Formula & Space group & Theory & Remark & Bulk over shear modulus & Longitudinal sound speed [km/s] & Transverse sound speed [km/s] & Mean sound speed [km/s] & Debye temperature [K] & Minimum lattice thermal conductivity [W/(m K)] & measured \\
\hline
MgRh₂Ga₂ intermetallic & P4/mbm, #127 & r2SCAN & metallic, and in good metals electrons carry most of the heat & 2.69 & 5.33 & 2.66 & 2.98 & 360 & 0.97 & - \\
Ru₂PdAl₃ intermetallic & P4/mmm, #123 & r2SCAN & metallic, and in good metals electrons carry most of the heat & 1.82 & 6.60 & 3.71 & 4.13 & 516 & 1.4 & - \\
Ca₂HgSn intermetallic & Fm-3m, #225 & r2SCAN & - & 1.28 & 3.70 & 2.29 & 2.53 & 248 & 0.50 & - \\
InSiTe & R-3m & r2SCAN+rVV10 & - & 1.51 & 3.44 & 2.04 & 2.26 & 217 & 0.43 & - \\
Ir2S3 & Pbcn & r2SCAN & - & 1.79 & 5.74 & 3.25 & 3.61 & 429 & 1.1 & - \\
SiO₂ & Cmcm, #63 & r2SCAN & - & 2.44 & 10.2 & 5.23 & 5.85 & 669 & 1.7 & SiO2 (C2/c): mean speed of sound = 5.042 km/s (measured elastic constants); SiO2 (amorphous): Debye temperature = 491 K (298 K, from elastic constants, from room-temperature elastic data); SiO2 (amorphous, vitreous silica): longitudinal speed of sound = 5850 m/s, or 5.85 km/s (ultrasonics), transverse speed of sound = 3750 m/s (ultrasonics) \\
Sr₂Ag₂In₃ intermetallic & C2/m, #12 & r2SCAN & metallic, and in good metals electrons carry most of the heat & 2.31 & 3.26 & 1.71 & 1.91 & 190 & 0.41 & - \\
Y₂Cu₂Al₃ intermetallic & C2/m, #12 & r2SCAN & metallic, and in good metals electrons carry most of the heat & 1.81 & 5.65 & 3.19 & 3.54 & 398 & 0.95 & - \\
SbTe2Se6 & C2/m & r2SCAN+rVV10 & metallic, and in good metals electrons carry most of the heat & 2.27 & 2.96 & 1.56 & 1.75 & 172 & 0.37 & - \\
Hf₂TiPd intermetallic & P4/mmm, #123 & r2SCAN & metallic, and in good metals electrons carry most of the heat & 2.74 & 4.10 & 2.03 & 2.28 & 255 & 0.64 & - \\
K2MgSn2S6 & C2/m & r2SCAN+rVV10 & - & 1.69 & 4.77 & 2.74 & 3.05 & 312 & 0.67 & - \\
calcium copper rhodium fluoride CaCuRhF₆ & P4₂nm, #102 & r2SCAN & - & 4.51 & 5.06 & 2.09 & 2.37 & 297 & 0.91 & - \\